- MnSnBi (Fmmm), -1.5% equibiaxial strain in (010): MACE-MPA-0 (machine-learned potential) energy relative to the unstrained cell 3.414 meV/atom, mean in-plane stress, positive in tension -1.679 GPa
- Cd₂SeTe (Ima2): r2SCAN computed band gap 0.8 eV
- BiSb₃Se₆, 2D form, in-plane strain: +2.25%, biaxial: revPBE electron affinity 5.0 eV
- KHP2O6 (R32): HSE06@PBE computed band gap 2.0 eV
- CoF2, sheet: PBE largest spin moment on one atom 2.585 μB
- indium(II) sulfide (P6₃mc): PET-MAD-S 1.6 (machine-learned potential) energy relative to the I4/mcm structure 189.6 meV/atom
- CaCrO4 (I41/amd), +1.5% biaxial strain in the (001) plane: PBE lattice constant a 7.447 Å, lattice constant c 6.269 Å, density 2.982 g/cm³, mean distance to the nearest neighbour 1.794 Å, shortest distance from Cr to its first shell of neighbours 1.659 Å, longest distance from Cr to its first shell of neighbours 1.659 Å; vs measured: unstrained CaCrO4 (chromatite, I41/amd): density = 3.14 g/cm³; unstrained CaCrO4 (tetragonal, I41/amd): a = 7.265 Å
- Mg₂CdSn₅O₈ (Pm): HSE06@PBE computed band gap 0.8 eV
- SnBiSbTe₄, 2D form, εyy = +3%, other strain components zero, y in-plane and ⊥ shortest lattice vector: PBEsol ionization energy 5.1 eV
- Zn₅SSe₂Te₂ (Imm2): PET-OMAD-S+D3(BJ) (machine-learned potential) shear modulus (Hill average) 26.67 GPa, Young's modulus (Hill average) 70.20 GPa, Poisson's ratio (Hill average) 0.316, longitudinal speed of sound in a polycrystal 4.224 km/s, transverse speed of sound in a polycrystal 2.190 km/s, elastic Debye temperature 256.4 K
- Zn₂InGaO₅ (P6₃/mmc): HSE06@PBE computed smallest direct gap 2.886 eV; vs measured: band gap = 3.16 eV (powder, diffuse reflectance)
- NbMoN₂ (P6̄m2): MACE-MPA-0 (machine-learned potential) shear modulus (Hill average) 177.7 GPa, Young's modulus (Hill average) 467.8 GPa, elastic constant C11 645.7 GPa, elastic constant C12 289.5 GPa, elastic constant C13 268.8 GPa, elastic constant C33 901.1 GPa
- SnO2 (P63/mmc): MACE-MPA-0 (machine-learned potential) formation energy -1.4 eV per atom; vs measured: SnO2 (rutile, P42/mnm): formation enthalpy = -138.8 kcal/mol
- cubic perovskite barium zirconium oxide, +2.25% [001] uniaxial strain: PBEsol electron effective mass 0.48 electron masses
- AuCuSn₈ (C222): PBEsol (remark: doubtful) density of states within about 0.2 eV of the Fermi level 0.456 states/eV per atom
- MgZn₃O₄ (I4̄2m), +1.5% equibiaxial strain in (001): PBEsol computed smallest direct gap 1.123 eV; vs measured: MgZn3O4 (alloy, P63mc): band gap = 3.83 eV (film, optical absorption)
- zirconium(II) bromide, 2D form, same cell size and shape as ZrI₂: GLLB-SC computed smallest direct gap 0.697 eV
- Ca3SO6 (Cmcm), at 2 GPa: LDA volume 15 Å³ per atom
- RbCr11O17 (R3m): PBE+U lattice constant a 5.982 Å, lattice constant c 36.61 Å
- gallium(III) phosphate (C222₁): PBE volume 15 Å³ per atom; vs measured: volume = 13.89 Å³/atom (diffraction)
- Mo₂STe₃ (Imm2), (010) biaxial strain, ε∥ = +1%, ε⊥ = 0: HSE06 computed band gap 0.8 eV
- 2H-silver gallate, -2.4% equibiaxial strain in (0001): PBE (remark: doubtful) hole mass (harmonic mean over directions) 1.301 m_e
- ScAgSe₂ (P2₁2₁2₁): PBEsol hole mass (harmonic mean over directions) 0.469 m_e
- Sc₃Tl (Pm3̄m): LDA+U bulk modulus 73 GPa
- PbSnCl₆ (Pmma): rVV10 formation energy -0.9 eV per atom
- Pb₂ZrSnO₆ (R3m), -1.6% equibiaxial strain in (0001): LDA volume 14 Å³ per atom
- HfC (Fm-3m), on the lattice of TiC: WC bulk modulus 541 GPa; vs measured: unstrained HfC (rock salt, Fm-3m): bulk modulus = 243 GPa (single crystal, from measured single-crystal elastic constants)
- InGaSeTe (P6̄m2), +3.6% [112̄0] uniaxial strain: PBE+D3(BJ) energy relative to the unstrained cell 5.981 meV/atom, uniaxial stress, positive in tension 1.839 GPa
- TiTaNi₂Al₄ (Pmm2), +0.75% shear, axes [001] and [010]: SevenNet-0 (machine-learned potential) (remark: doubtful: it relaxed to a cell whose proportions differ from the given one's by over 8%) energy relative to the unstrained cell 0.056 meV/atom, shear stress 0.166 GPa
- cubic Laves phase LaNi₂: r2SCAN density of states within about 0.2 eV of the Fermi level 0.552 states/eV per atom
- In₄P₂AsSb (P4̄m2), -1.5% equibiaxial strain in (001): HSE06 computed band gap 0.4 eV
- Ca₆CP₂Te (P4/mmm): MACE-MPA-0 (machine-learned potential) volume 30 Å³ per atom